First-principles data

Calculations on Mn3Co3Al2N2 (space group Pmmm) with PBEsol yield a density of states within about 0.2 eV of the Fermi level of 0.787 states/eV per atom, a spin polarisation near the Fermi level of -5.72 % and a largest spin moment on one atom of 0.786 μB.
With r²SCAN, we obtain for WMoAl10 (space group P312) (uniaxial strain ∥ [1-100]: +1.5%) a lattice constant a of 4.916 Å, a lattice constant c of 8.809 Å, a density of 4.995 g/cm³, a mean distance to the nearest neighbour of 2.734 Å, a shortest distance from Al to its first shell of neighbours of 2.727 Å and a longest distance from Al to its first shell of neighbours of 2.892 Å.
Calculations on Mo3WS8 (space group Imm2) with PET-OMat-S+D3(BJ) (machine-learned potential) yield a shear modulus (Hill average) of 36.70 GPa, a Young's modulus (Hill average) of 91.25 GPa and a Poisson's ratio (Hill average) of 0.243.
With PBE, we obtain for MnFeCo (space group I4mm) (uniaxially strained by +2% along [100], zero transverse strain) a density of states within about 0.2 eV of the Fermi level of 1.119 states/eV per atom, a mean Fermi velocity of 2.778 10⁵ m/s, a spin polarisation near the Fermi level of 43.72 % and a largest spin moment on one atom of 2.486 μB.
Calculations on InAlAsBi (space group R3m) (on the lattice of InAlAsSb) with PBE0 yield a theoretical band gap of 0.73 eV.
With LDA, we obtain for Al2AsSb (space group R3m) a hole mass (harmonic mean over directions) of 0.206 m_e, a shear modulus (Hill average) of 36.47 GPa, a Young's modulus (Hill average) of 91.79 GPa, an elastic constant C11 of 117.4 GPa and an elastic constant C12 of 38.33 GPa.
With PBEsol, we obtain for CaGaN (space group P4/nmm) (under biaxial strain of -1.6% in the (001) plane) a lattice constant a of 3.482 Å, a lattice constant c of 7.513 Å, a density of 4.514 g/cm³, a mean distance to the nearest neighbour of 2.036 Å, a shortest distance from N to its first shell of neighbours of 1.847 Å and a longest distance from N to its first shell of neighbours of 1.847 Å. Experiment gives unstrained CaGaN (P4/nmm) a = 3.57, c = 7.558 Å (diffraction). Experiment gives unstrained CaGaN (phase not stated) a density of 4.29 g/cm³ (tetragonal).
With MACE-MPA-0 (machine-learned potential), we obtain for ScInNb2O8 (space group P2) (remark: without LO-TO splitting) a top optical phonon of 775 cm-1.
Calculations on zirconium nitride (ZrN) (space group P6_3/mmc) (uniaxial strain ∥ [11-20]: +1.5%) with LDA (remark: doubtful) yield a mean Fermi velocity of 4.726 10⁵ m/s.
With PBE+U, we obtain for NaNi2O3 (space group C2/m) a volume of 9.9 Å³/atom.
Calculations on La3FeAl2O9 (space group P4/mmm) (under biaxial strain of +0.8% in the (001) plane) with PET-OMat-S (machine-learned potential) yield an energy relative to the unstrained cell of 1.335 meV/atom and a mean in-plane stress, positive in tension of 2.286 GPa.
Calculations on a free-standing 2D crystal of molybdenum ditelluride (MoTe2) (in-plane uniaxial ε = +1.5%, ⊥ shortest lattice translation) with PBEsol yield a density of states within about 0.2 eV of the Fermi level of 0.250 states/eV per atom.
With PET-OMat-S (machine-learned potential), we obtain for KZnSb (space group P6_3mc) a volume of 36.3 Å³/atom. Experimentally, KZnSb (P63/mmc) has a volume of 31.24 Å³/atom (diffraction).
Calculations on CoAg2Cu (space group P-6m2) with PBE (remark: doubtful) yield a density of states within about 0.2 eV of the Fermi level of 0.695 states/eV per atom.
Calculations on Si2GeSn (space group Pmma) (uniaxial strain ∥ [100]: +1.6%) with GFN1-xTB (tight binding) yield an energy relative to the unstrained cell of 1.388 meV/atom and a uniaxial stress, positive in tension of 1.254 GPa.
With LDA, we obtain for Re2O4Cl5 (space group P1) a largest spin moment on one atom of 0.632 μB.
With PBEsol, we obtain for Hf2MoTi2N5 (space group Imm2) (remark: doubtful: it includes the strain energy of another functional's geometry) an energy of formation of -1.62 eV/atom.
With PBE, we obtain for wurtzite AlN (space group P63mc) (-1.6% biaxial strain in the (10-10) plane) a mean electron mass of 0.30 m_e.
Calculations on InGa2N3 (space group P3m1) with PET-OMat-S+D3(BJ) (machine-learned potential) yield a bulk modulus of 152 GPa.
Calculations on LuTlSSe (space group R3m) with MACE-MPA-0 (machine-learned potential) yield a shear modulus (Hill average) of 25.91 GPa, a Young's modulus (Hill average) of 63.84 GPa, an elastic constant C11 of 77.41 GPa, an elastic constant C12 of 19.85 GPa, an elastic constant C13 of 21.24 GPa and an elastic constant C33 of 77.57 GPa.
With RPBE, we obtain for Rb2Sr8Si3S5 (space group Fmm2) (remark: doubtful) a density of states within about 0.4 eV of the Fermi level of 0.476 states/eV per atom.
With r2SCAN0, we obtain for MnSeO4 (space group Cmcm) (spins ferromagnetic) a largest spin moment on one atom of 4.615 μB. In experiments on MnSeO4 (α, NiSO4 type, Cmcm), the ordered moment is 4.76 μB (for Mn, 5 K, neutron diffraction).
With PBE, we obtain for ZrRuNiSi2 (space group I-4m2) a density of states within about 0.2 eV of the Fermi level of 0.493 states/eV per atom, a Drude plasma energy (mean over directions) of 4.454 eV, a Drude plasma energy (in the basal plane) of 3.838 eV, a Drude plasma energy (along c) of 5.481 eV, a resistivity times mean free path, ρλ (mean over directions) of 12.60 10⁻¹⁶ Ω m² and a resistivity times mean free path, ρλ (in the basal plane) of 15.85 10⁻¹⁶ Ω m².
Calculations on FeCoO3 (space group R-3) with PBE yield a density of states within about 0.2 eV of the Fermi level of 0.808 states/eV per atom, a spin polarisation near the Fermi level of 4.85 % and a largest spin moment on one atom of 3.294 μB.